Simulation summary

DFT-HSE06 predicts that orthorhombic Ti2O3 (titanium sesquioxide) (space group Immm) has a volume per atom of 11 Å³/atom. Measurements on Ti2O3 (R-3c) find a volume of 10.53 Å³/atom (diffraction).

DFT-r2SCAN predicts that hexagonal NbMoNi6 (space group P-6m2) has a volume per atom of 12 Å³/atom.

r2SCAN+rVV10 predicts that hexagonal Sn3Ta2NbS6 (space group P63) has a volume per atom of 21 Å³/atom.

r2SCAN+rVV10 predicts that cubic BaHgZn3Te5 (space group P213) has a volume per atom of 31 Å³/atom.

r2SCAN+rVV10 gives Li3Cu3P2Se8 (space group I-43m) a volume per atom of 21 Å³/atom.

vdW-DF3-opt2 gives monoclinic Tl4GeS3 (space group P21/m) a volume per atom of 29 Å³/atom.

DFT-r2SCAN predicts that CuNb3O8 (space group P21/c) has a volume per atom of 12 Å³/atom. In the lab, it shows a volume of 11.67 Å³/atom (diffraction).

DFT-r2SCAN predicts that Y5TaN6 (space group C2/m) has a volume per atom of 14 Å³/atom.

DFT-r2SCAN gives YRu2As2 (space group I4/mmm) a volume per atom of 17 Å³/atom.

DFT-r2SCAN predicts that TaCr2 (space group Fd-3m) has a volume per atom of 14 Å³/atom. Measurements on TaCr2 (P63/mmc) find a volume of 14.11 Å³/atom (diffraction).

r2SCAN+rVV10 predicts that hexagonal Mg2Sc2Te5 (space group P63/mmc) has a volume per atom of 28 Å³/atom.

r2SCANh gives AlTaO3 (space group Cm) a volume per atom of 10 Å³/atom.

r2SCAN+rVV10 predicts that orthorhombic MoGaAl (space group Amm2) has a volume per atom of 15 Å³/atom.

r2SCAN+U gives PbCo6F14 (space group R-3) a volume per atom of 11 Å³/atom.

DFT-r2SCAN predicts that Ba3PtZrSe2S4 (space group Cc) has a volume per atom of 28 Å³/atom.

r2SCAN+rVV10 gives Er11Ni8Bi11 (space group C2) a volume per atom of 23 Å³/atom.

r2SCAN+U+rVV10 predicts that monoclinic Tl2Ti5O11 (space group C2/m) has a volume per atom of 13 Å³/atom.

PBE0 gives rhombohedral LiAc2TaO6 (space group R-3) a volume per atom of 13 Å³/atom.

DFT (LDA) predicts that Ru3Ga (space group C2/m) has a volume per atom of 13 Å³/atom.

DFT-r2SCAN predicts that orthorhombic Sr4La12Ni16Sn29Sb3 (space group Cmm2) has a volume per atom of 24 Å³/atom.

DFT-r2SCAN gives ScAlN2 (space group P3m1) a volume per atom of 11 Å³/atom.

DFT-r2SCAN gives tetragonal LiAgMg3Ge2S8 (space group P-4) a volume per atom of 22 Å³/atom.

DFT-r2SCAN gives orthorhombic RuB (ruthenium monoboride) (space group Pmma) a volume per atom of 10 Å³/atom.

r2SCAN+rVV10 gives cubic Pm2Sn2O7 (space group Fd-3m) a volume per atom of 13 Å³/atom.

DFT-r2SCAN gives monoclinic BiInO4 (space group P2/c) a volume per atom of 13 Å³/atom.

DFT-HSE06 predicts that RbCu9HgMnSb4S13 (space group C2) has a volume per atom of 22 Å³/atom.

r2SCAN+rVV10 gives monoclinic CsThPa2O3N3 (space group C2/m) a volume per atom of 18 Å³/atom.

DFT-r2SCAN gives TlSe2 (space group I4/mcm) a volume per atom of 28 Å³/atom.

DFT-r2SCAN predicts that cubic Ni3In3Ga4 (space group Im-3m) has a volume per atom of 17 Å³/atom.

r2SCAN+rVV10 predicts that monoclinic VW6MnZn8Al16 (space group Pm) has a volume per atom of 14 Å³/atom.

DFT-r2SCAN gives L12-ordered NiPd3 a volume per atom of 14 Å³/atom.

r2SCAN+rVV10 gives monoclinic LaBi5O9 (space group Cm) a volume per atom of 17 Å³/atom.